Calculated properties

- Ti$_3$SeTe$_5$ [P3m1], in the Zr$_3$SeTe$_5$ lattice: rev-vdW-DF2 average nearest-neighbor distance 2.765 Å, mean distance between the titanium site and the 6 closest atoms 2.780 Å
- SrMgAuSi$_2$ [I$\bar{4}$m2]: MACE-MPA-0 (machine-learned potential) (remark: without LO-TO splitting) highest optical phonon frequency at Γ 375 cm⁻¹
- Ni$_3$Se [Cmcm], in the Pd$_3$Se lattice: AM05 density of states within about 0.2 eV of the Fermi energy 1.829 states/eV per atom, largest atomic spin magnetic moment 0.000 μB
- B2 NiHf: mBEEF volume per atom 15.4 Å3/atom
- C$_{18}$H$_4$F$_4$N$_4$S$_4$ [P$\bar{1}$]: rVV10 m$_h$* (harmonic average over directions) 2.912 m0
- gallium sesquisulfide [Cm]: DFT-HSE06 theoretical VBM–CBM gap 2.61 eV [experiment: Ga2S3 (Cc): band gap = 3.2 eV]
- WS3 [Pbcn]: rev-vdW-DF2 cell length a 8.261 Å, unit-cell edge length b 11.34 Å, c-axis length 8.261 Å, theoretical density 4.806 g/cm^3, average nearest-neighbor distance 2.221 Å, d$_{min}$(S–first shell) 2.124 Å
- CSe [P2$_1$3]: DFT (LDA) volume per atom 17.6 Å3/atom
- FeNi4 [I4/m]: DFT (LDA) compression modulus 249 GPa
- YPd2Zn3 [P6/mmm]: PET-OMAD-S (machine-learned potential) (remark: without LO-TO splitting) highest optical phonon frequency at Γ 259 cm⁻¹
- BaAl2PbO6 [R-3]: DFT-HSE06 CBM effective mass 0.48 m0
- C12H9NOS2 [P21/c], at 1 GPa: rVV10 (remark: doubtful: the cell isn't fully relaxed) m$_h$* (harmonic average over directions) 1.633 m0
- C16H4Cl4N4 [P-1], -0.5% biaxial strain in the (010) plane: r2SCAN+D3(BJ) largest H–ligand distance in the first coordination shell 1.082 Å
- SnWO$_5$ [C2], +2% axial strain in the [010] direction: MACE-MPA-0 (machine-learned potential) strain energy E$_s$ 2.046 meV per atom, uniaxial stress (tension positive) 2.615 GPa
- rock-salt VN [Fm-3m]: HSEsol theoretical VBM–CBM gap 0.00 eV [experiment: band gap = 0 eV (NaCl type, a metal, no gap)]
- Co$_3$AgAu$_3$ [I4mm]: EAM (force field) Voigt–Reuss–Hill shear modulus 39.82 GPa, Hill-averaged Young's modulus 110.3 GPa, C$_{11}$ 205.9 GPa, C$_{12}$ 128.8 GPa, C$_{13}$ 149.4 GPa, C$_{33}$ 172.6 GPa
- CaLaY$_2$Te$_4$ [Imma], Imma chemical order, 62% hetero-pairs: DFT-PBEsol density of states within about 0.4 eV of the Fermi energy 0.534 states/eV per atom, Voigt–Reuss–Hill shear modulus 29.01 GPa, Hill-averaged Young's modulus 74.77 GPa, maximum zone-centre phonon frequency ω$_{max}$ of the modelled cell 180.3 cm⁻¹, energy per atom referenced to the P2/m atomic arrangement 19.19 meV per atom, VRH Poisson's ratio 0.289
- stannite-type CZGS, +3% shear, axes [001] and [100]: DFT-PBEsol optical absorption threshold at 10 per micron 1.511 eV, R(589 nm) 26.76 %, real part of the complex refractive index at 589 nm 2.965, extinction coefficient k at 589 nm 0.687, real part of the complex refractive index at 193 nm 2.424, extinction coefficient k at 193 nm 1.937 [experiment: unstrained Cu2ZnGeS4 (phase not stated): refractive index = 2.65 (at 886 nm, at photon energy 1.4 eV)]
- Pt$_5$Ni$_3$ [R$\bar{3}$m]: BEEF-vdW volume per atom 14.4 Å3/atom
- TaMo$_3$ [Fm$\bar{3}$m]: DFT-r2SCAN theoretical density 12.03 g/cm^3, average nearest-neighbor distance 2.759 Å, cell length a 6.372 Å, mean distance between the tantalum site and the 8 closest atoms 2.759 Å
- ordered Ba$_{0.5}$Ca$_{0.5}$MoO$_4$ [I$\bar{4}$]: DFT-HSE06 (remark: doubtful) m$_h$* (harmonic average over directions) 2.471 m0
- Ca$_3$GeO [Imma], -1% axial strain in the [100] direction: r2SCAN+D3(BJ)-ATM strain energy E$_s$ 0.854 meV per atom, uniaxial stress (tension positive) -1.338 GPa
- urea (CH4N2O) [P-421m], at 2 GPa: DFT (LDA) theoretical E$_g$ (direct) 4.971 eV [experiment: CH4N2O (P-421m) at ambient pressure: optical gap = 6.18 eV (optical data)]
- K$_3$RbMgP$_2$ [R3m]: PET-MAD-S 1.6 (machine-learned potential) Voigt–Reuss–Hill shear modulus 6.35 GPa, Hill-averaged Young's modulus 16.88 GPa, C$_{11}$ 27.80 GPa, C$_{12}$ 11.33 GPa, C$_{13}$ 8.73 GPa, C$_{33}$ 36.55 GPa